Computed values

tetragonal Pb$_{3}$SnTe$_{4}$ (P4/mmm, No. 123), -2.4% biaxial strain in the (001) plane by PBE -> mean atomic volume 33 Å3/atom
trigonal Cu$_{2}$InAlO$_{4}$ (P312, No. 149) by SevenNet-l3i5 (machine-learned potential) -> mean atomic volume 12 Å3/atom
CaBe3O8 (R-3) by LDA -> mean atomic volume 7 Å3/atom
rhombohedral GeSi$_{7}$C$_{8}$ (R3m, No. 160) by r²SCAN+rVV10 -> mean atomic volume 10 Å3/atom
orthorhombic Ta$_{2}$O$_{5}$ (Cmmm, No. 65) by SevenNet-l3i5 (machine-learned potential) -> mean atomic volume 14 Å3/atom; vs experiment: Ta2O5 (Pmmm): volume 12.73 Å³/atom (diffraction)
monoclinic Sn$_{2}$S$_{3}$Se (Cm, No. 8), at 3 GPa by r²SCAN+D3(BJ) -> mean atomic volume 22 Å3/atom
rhombohedral InGa$_{3}$O$_{6}$ (R3, No. 146) by PBE+D3(BJ) -> mean atomic volume 11 Å3/atom
LiInO2 (I41/amd), -2.4% biaxial strain in the (001) plane by PBEsol -> mean atomic volume 11 Å3/atom